Calculated properties

cubic RbCaIrH$_{6}$ [F$\bar{4}$3m] by HSE06 => Poisson's ratio (Hill average) 0.389, longitudinal speed of sound in a polycrystal 3.270 km/s, transverse speed of sound in a polycrystal 1.396 km/s, elastic Debye temperature 200.3 K
tetragonal TiTa$_{7}$ [P4/mmm] by r2SCAN => density 15.24 g/cm³, mean distance to the nearest neighbour 2.853 Å, lattice constant a 4.672 Å, lattice constant c 6.564 Å, mean distance from the Ta site to its 8 nearest neighbours 2.854 Å
cubic Ba$_{2}$ZrPbO$_{6}$ [Fm$\bar{3}$m], -0.5% uniaxial deformation along [111] by PBEsol0 => calculated smallest direct gap 4.620 eV
tetragonal In$_{2}$AlAs$_{2}$Sb [I$\bar{4}$m2], P = 1.5 GPa by WC (remark: doubtful: the gap is so narrow that the bands may be crossed or inverted) => calculated band gap 0.05 eV
monoclinic Li$_{2}$CaLa$_{3}$Co$_{3}$Cu$_{3}$ [C2] by HSE06 (remark: doubtful: this method may have relaxed the cell to another structure than the given one) => formation energy 0.23 eV per atom
orthorhombic MoO$_{3}$ [Pnna] by LDA => volume 12.6 Å³ per atom [experiment: MoO3 (Pnma): volume 12.69 Å³/atom (diffraction)]
hexagonal Ba$_{2}$SrCl$_{6}$ [P$\bar{6}$2m], shear strain of +4.5% between the [1$\bar{1}$00] and [0001] directions by r2SCAN => energy relative to the unstrained cell 3.618 meV/atom, shear stress 0.922 GPa
tetragonal Ag$_{5}$Al [P4/mmm], P = 3 GPa by WC (remark: without LO-TO splitting) => highest zone-center phonon frequency 272 cm⁻¹
trigonal NaLiMgTe$_{2}$ [P3m1] by DD-RSH-CAM => calculated band gap 3.09 eV
monoclinic Ta$_{2}$O$_{5}$ [C2/m] by r2SCAN => lattice constant a 8.446 Å, lattice constant b 6.764 Å, lattice constant c 5.603 Å, mean distance to the nearest neighbour 1.867 Å, β of the conventional cell 130.0 °
cubic AlAsO$_{4}$ [F$\bar{4}$3m] by GW (G0W0@HSE06) => calculated band gap 8.68 eV
orthorhombic TiWB [Cmcm] by optB86b-vdW => formation energy -0.60 eV per atom
Li2AgPSe3S [Cm] by r2SCAN => volume 22.3 Å³ per atom
orthorhombic TaRuIrAl [Pmmm] by PBEsol => formation energy -0.61 eV per atom
Zr4B2TeSe [P-6m2] by r2SCAN => formation energy -1.10 eV per atom
cubic ZnPd$_{2}$Cu [Fm$\bar{3}$m] by r2SCAN => volume 13.5 Å³ per atom
trigonal Hf$_{2}$Ta$_{3}$NbC$_{6}$ [P$\bar{3}$m1] by HISS+SOC => density of states within about 0.4 eV of the Fermi level 0.225 states/eV per atom
tetragonal Pt$_{2}$Si [I4/mmm] by HSE06 => volume 15.3 Å³ per atom [experiment: volume 15.49 Å³/atom (diffraction)]
orthorhombic CdHgS$_{2}$ [Pmc2$_{1}$] by HSE03 => volume 25.8 Å³ per atom
orthorhombic SiS [Cmc2$_{1}$], (010)-plane biaxial strain: +3%, cell clamped out of plane by r2SCAN+D3(BJ) (remark: without LO-TO splitting) => highest zone-center phonon frequency 572 cm⁻¹
HfSn2S3Se3 [P3m1] by B1WC => calculated band gap 1.39 eV
3R-MoSe2 [R3m], +1.5% uniaxial strain along [11-20], other dimensions held by rev-vdW-DF2 (remark: without LO-TO splitting) => highest zone-center phonon frequency 339 cm⁻¹ [experiment: MoSe2 (bilayer, P63/mmc): highest zone-centre phonon 354 cm⁻¹ (few layers, 2 layers, 4 K, near-resonant Raman)]
orthorhombic PdCd [Pnma] by HSE06 => lowest optical phonon at the zone centre (negative if imaginary) 61.71 cm⁻¹
Ra3Sr3S5O [Cm] by r2SCAN => formation energy -2.36 eV per atom
SrCaZrPbO₆ [R3] by HSEsol+SOC => calculated band gap 3.90 eV
trigonal MoSiGe [P3$_{2}$12], P = 9 GPa by HSE06 => calculated band gap 0.48 eV
cubic Mn$_{2}$CoSi [F$\bar{4}$3m], lattice fixed to that of Mn$_{2}$RuSi by PBEsol+DMFT (remark: doubtful: a control may not isolate what it is meant to, or may not be quite as described) => largest lasting moment of a d shell in the paramagnet 3.029 μB, largest instantaneous moment of a d shell 3.301 μB
tetragonal Hg$_{2}$SiS$_{4}$ [I$\bar{4}$2m] by r2SCAN+SOC => mean electron effective mass 0.21 electron masses
Cs2ThBr5I [I4mm] by MACE-MPA-0 (machine-learned potential) => volume 45.0 Å³ per atom
tetragonal TiCoPdGa [I$\bar{4}$m2], P = 4 GPa by LDA => density of states within about 0.2 eV of the Fermi level 0.477 states/eV per atom, mean Fermi velocity 1.920 10⁵ m/s
tetragonal PdNi$_{2}$Al [P4/mmm] by HSE12 (remark: doubtful: the cell isn't fully relaxed) => calculated band gap 0.00 eV
CdSe [P21/m], at 1.5 GPa by TASK => calculated smallest direct gap 1.505 eV [experiment: CdSe (hexagonal, P63mc) at ambient pressure: band gap 1.7 eV]